Task: estimate the MACE-MPA-0 (machine-learned potential) result for W2MoO9 (space group P4/mmm) (at 6 GPa).
Answer: cell volume per atom 14.0 Å^3/atom

Q: What does PBEsol give for PbHgSeTe (space group P3m1) (remark: doubtful)?
A: The cell volume per atom is 35.8 Å^3/atom.

Q: What does PET-MAD-S 1.6 (machine-learned potential) give for Ba2CaWS6 (space group I4/m) (-1% (001) biaxial strain)?
A: The cell volume per atom is 24.8 Å^3/atom.

Q: What does r2SCAN give for metallic rhodium?
A: The cell volume per atom is 13.8 Å^3/atom.
When Rh (Fm-3m) is measured, the volume is 13.75 Å³/atom (diffraction).

Task: estimate the PBE result for W4Ag3 (space group Fmm2) (ε_[001] = -1.5%, uniaxial).
Answer: cell volume per atom 16.6 Å^3/atom

Q: What does PET-OMat-S (machine-learned potential) give for MgCuPBr (space group P4/mmm)?
A: The cell volume per atom is 18.7 Å^3/atom.

Q: What does PET-OMAD-S (machine-learned potential) give for zinc tin nitride (space group R3m)?
A: The cell volume per atom is 13.5 Å^3/atom.

Q: What does PET-OMat-S+D3(BJ) (machine-learned potential) give for Ga2SeS (space group R3m) (at 4.5 GPa)?
A: The cell volume per atom is 20.7 Å^3/atom.